Calculated properties

ScIn [No. 123] was studied in r2SCAN+rVV10, where its E_form equals -0.6 eV per atom.
Sc5ZrN4 [No. 12] was studied in r2SCAN+rVV10, where its E_form equals -1.8 eV per atom.
CrFe3 [No. 221] was studied in DFT (r2SCAN), where its E_form equals 0.2 eV per atom.
Within DFT (r2SCAN), rock salt ScAs is found to have an E_form of -1.6 eV per atom. In the lab, it shows a formation enthalpy of -272.7 kJ/mol (NaCl type, 298 K).
Ba24CrZr5O36 [No. 2] was studied in DFT (r2SCAN), where its E_form equals -3.0 eV per atom.
Within DFT (r2SCAN), PbTiO4 [I41md] is found to have an E_form of -2.1 eV per atom.
orthorhombic SiS2 [Ibam] was studied in r2SCAN+rVV10, where its E_form equals -0.7 eV per atom. Experimentally, it has a formation enthalpy of -250 kJ/mol (298 K, thermochemical tables).
RuTlSn4 [No. 63] was studied in r2SCAN+rVV10, where its E_form equals 0.1 eV per atom.
Within r2SCAN+rVV10, Cs2GeO2 [No. 2] is found to have an E_form of -1.6 eV per atom.
Within DFT (r2SCAN), Sc5Pb3 [No. 193] (treated as non-magnetic) is found to have an E_form of -0.6 eV per atom. In the lab, Sc5Pb3 (P63/mcm) shows a formation enthalpy of -490.4 kJ/mol (high-temperature direct synthesis calorimetry).
Within hybrid DFT (HSE06), Zn3MoN4 [No. 25] is found to have an E_form of -0.1 eV per atom.
Ru2Pt [No. 139] was studied in r2SCAN+rVV10, where its E_form equals 0.0 eV per atom.
pyrite-type GeN2 [No. 205] was studied in DFT (r2SCAN), where its E_form equals 0.2 eV per atom.
MnP-type NiSi [Pnma] was studied in revTPSS, where its E_form equals -0.6 eV per atom. In the lab, it shows a formation enthalpy of -20.5 kcal/mol (298 K, listed as formation energy).
Within DFT (r2SCAN), In3Se2S2 [No. 12] is found to have an E_form of -0.7 eV per atom.
BaMg8Cd7O16 [P-1] was studied in r2SCANh, where its E_form equals -2.1 eV per atom.
Within r2SCAN+rVV10, Tl4P2O7 [No. 164] is found to have an E_form of -1.8 eV per atom.
Within r2SCANh, HfSnO4 [Cmmm] is found to have an E_form of -2.8 eV per atom.
Within optB86b-vdW, ScSe3 [No. 11] is found to have an E_form of -1.0 eV per atom.
α-GaN was studied in r2SCAN+rVV10, where its E_form equals -0.7 eV per atom. In the lab, it shows a formation enthalpy of -37.7 kcal/mol (N2 equilibrium pressure).
Within DFT-PBEsol, Zr7In3N2 [Cmmm] is found to have an E_form of -0.9 eV per atom.
Within DFT-PBEsol, V3Sb4 [C2/m] is found to have an E_form of -0.1 eV per atom.
Ba2Ca3Mg2 [No. 65] was studied in r2SCAN+rVV10, where its E_form equals 0.0 eV per atom.
Within DFT (r2SCAN), TaVO5 [P4/n] is found to have an E_form of -2.8 eV per atom.